Al2 Ba1 Hf1 O6 (No. 123), P = 20 GPa
functional: DFT (PBEsol)
calculated direct gap Eg,dir: 2.600 eV

scandium orthoniobate (ScNbO₄) (No. 115), at the lattice parameters of YNbO₄
functional: HSE06 hybrid DFT
calculated direct gap Eg,dir: 3.337 eV
expt.: ScNbO4 (P2/c): optical gap 4.8 eV (from a fit with excitons, not a Tauc plot, at room temperature, by diffuse reflectance, on a powder)

ordered Ga₀.₅Al₀.₅N (No. 31)
functional: HSE06@PBE
calculated direct gap Eg,dir: 4.035 eV

LiLaTe2O8 (I-4)
functional: HSE06@PBE
calculated direct gap Eg,dir: 3.986 eV

ordered Ge₁.₅Si₁.₅N₄ (No. 5), under uniaxial strain of -1% in the [001] direction
functional: HSE06@PBE
calculated direct gap Eg,dir: 4.612 eV

ordered In₀.₅Al₀.₅Sb (No. 115)
functional: GW (G₀W₀@PBE)
calculated direct gap Eg,dir: 1.105 eV

ordered Cs₀.₅K₀.₅GeBr₃ (No. 6), under uniaxial strain of -1% in the [100] direction
functional: HSE06@PBE
calculated direct gap Eg,dir: 4.019 eV

Cs1 Nb1 O6 W1 (No. 74), (100) in-plane biaxial strain of +4.5%
functional: r2SCANh
calculated direct gap Eg,dir: 3.849 eV

rhombohedral AlBiO₃
functional: r2SCANh
calculated direct gap Eg,dir: 4.072 eV

TiSiO4 (Cmmm)
functional: r2SCAN0
calculated direct gap Eg,dir: 3.747 eV

cubic barium metatitanate
functional: DFT (PBE)
calculated direct gap Eg,dir: 1.921 eV
expt.: band gap 3.41 eV (thermal gap from high-temperature equilibrium conductivity (above 600 C), conductivity minimum vs PO2)

Al3 N4 Y1 (No. 65), (001) in-plane biaxial strain of +1.5%
functional: PBE0@PBE
calculated direct gap Eg,dir: 3.716 eV

ordered AlP₀.₅As₀.₅ (No. 160), P = 8 GPa
functional: HSE06@PBE
calculated direct gap Eg,dir: 2.929 eV

Ge1 N4 Si2 (No. 6)
functional: DFT (PBE)
calculated direct gap Eg,dir: 3.933 eV

AlBN2 (R3m), at 5 GPa
functional: HSE06@PBE
calculated direct gap Eg,dir: 5.374 eV

In1 Ni2 O6 Sb1 (No. 146), (0001) in-plane biaxial strain of -1%
functional: r2SCAN meta-GGA
calculated direct gap Eg,dir: 1.158 eV

SrPbTi2O6 (Pmm2), on the lattice of BaPbTi2O6
functional: GW (G₀W₀@PBE)
calculated direct gap Eg,dir: 4.000 eV

Al4P2AsSb (Pmm2), +3% uniaxial strain along [001]
functional: DFT (PBEsol)
calculated direct gap Eg,dir: 0.595 eV

orthorhombic ZnSiN2 (Pna21), -1.5% uniaxial strain along [010]
functional: PBE+D3(BJ)
calculated direct gap Eg,dir: 4.014 eV

WMoSeTe3 (P3m1), +2.25% shear strain between [11-20] and [1-100]
functional: GW (G₀W₀@PBE)
remark: doubtful
calculated direct gap Eg,dir: 1.349 eV

Li2SrSnS4 (I-42m), +1.2% uniaxial strain along [100]
functional: GW (G₀W₀@PBE)
calculated direct gap Eg,dir: 3.957 eV
expt.: unstrained Li2SrSnS4 (I-42m): band gap 3.1 eV (powder, optical absorption edge)

Ga1 N3 Y2 (No. 139), at the lattice parameters of Y₂InN₃
functional: DFT (PBEsol)
calculated direct gap Eg,dir: 0.626 eV

Ag1 Cl5 Rb4 (No. 71)
functional: PBE0@PBE
calculated direct gap Eg,dir: 5.091 eV

2H-zinc monoselenide, uniaxially strained by +1% along [0001], zero transverse strain
functional: PW91
calculated direct gap Eg,dir: 1.297 eV
expt.: unstrained ZnSe (wurtzite, P63mc): band gap 2.8 eV

HgAl2Te4 (I-4), at 1 GPa
functional: HSE06 hybrid DFT
calculated direct gap Eg,dir: 2.137 eV

nantokite (copper monochloride), (110) in-plane biaxial strain of -1.5%
functional: GFN1-xTB (tight binding)
calculated direct gap Eg,dir: 1.750 eV
expt.: unstrained CuCl (zincblende, F-43m): band gap 3.4 eV

SnSSe (Cm), +2.4% biaxial strain in the (100) plane, other dimensions held
functional: PBE+D3(BJ)
calculated direct gap Eg,dir: 0.769 eV

ordered CsPbCl₀.₅Br₂.₅ (No. 42), (010) in-plane biaxial strain of -1.6%
functional: rev-vdW-DF2
calculated direct gap Eg,dir: 1.671 eV

ordered HgS₀.₅Te₀.₅ (No. 156), (0001) in-plane biaxial strain of +2%
functional: r2SCANh
remark: doubtful: the k-mesh, or the interpolation on it, may be too coarse
calculated direct gap Eg,dir: 0.257 eV

layered perovskite K₂MgF₄
functional: GW (G₀W₀@PBE)
calculated direct gap Eg,dir: 10.63 eV

ordered CdS₀.₅Se₀.₅ (No. 31)
functional: PBE0
calculated direct gap Eg,dir: 2.422 eV

vacancy-ordered double perovskite dipotassium hexabromoplatinate, (001) in-plane biaxial strain of +3%
functional: DFT (PBE)
calculated direct gap Eg,dir: 0.842 eV